Task: estimate the HSE06 result for the barium iron niobium oxide Ba2FeNbO6 in Fm-3m, No. 225.
Answer: calculated least direct gap 3.37 eV

Task: estimate the HSE06 result for GaHS2 in Pca21, No. 29.
Answer: calculated least direct gap 3.50 eV

Q: What does HSE06 give for Mg2SSe in R-3m, No. 166?
A: The calculated least direct gap is 3.73 eV, the calculated band gap with spin-orbit coupling is 2.76 eV, the density is 3.50 g/cm³ and the energy above competing phases is 21 meV/atom.

Task: estimate the HSE06 result for Mg2O(SO4) in C2/m.
Answer: calculated least direct gap 6.51 eV

Experimentally, Sb2Te2Se (R-3m) has a band gap of 0.34 eV (296 K, optical transmission).
Task: estimate the HSE06 result for tetradymite-type Sb2Te2Se in R-3m.
Answer: calculated least direct gap 0.21 eV and calculated band gap with spin-orbit coupling 0.15 eV

As measured, Sc2Si2O7 (C2/m) has a density of 3.3 g/cm³ (thortveitite).
Task: estimate the r²SCAN0 result for thortveitite (Sc2Si2O7) in C2/m.
Answer: calculated least direct gap 7.78 eV, density 3.43 g/cm³ and energy above competing phases -35 meV/atom

Q: What does HSE06 give for the strontium bismuth vanadium oxide SrBiVO5 in P-1, No. 2?
A: The calculated least direct gap is 4.09 eV.

Task: estimate the HSE06 result for the lanthanum bismuth oxide LaBiO3 in R3c, No. 161.
Answer: calculated least direct gap 4.50 eV and calculated band gap with spin-orbit coupling 3.91 eV

Q: What does HSE06 give for B5NdNiO10 in P21/c, No. 14 (remark: 4f levels left out)?
A: The calculated least direct gap is 5.36 eV.

In experiments on Bi2O5Te (Aem2), the band gap is 3.21 eV and the density is 7.78 g/cm³ (smirnite, specific gravity).
Q: What does HSE06 give for smirnite (Bi2O5Te)?
A: The calculated least direct gap is 3.61 eV, the calculated band gap with spin-orbit coupling is 3.43 eV, the density is 7.63 g/cm³ and the energy above competing phases is -44 meV/atom.

As measured, HfO2 (phase not stated) has a smallest direct gap of 5.9 eV.
Q: What does HSE06 give for rutile HfO2?
A: The calculated least direct gap is 5.66 eV.

Task: estimate the HSE06 result for Cu2GeMgSe4 in I-42m, No. 121.
Answer: calculated least direct gap 1.26 eV and calculated band gap with spin-orbit coupling 1.18 eV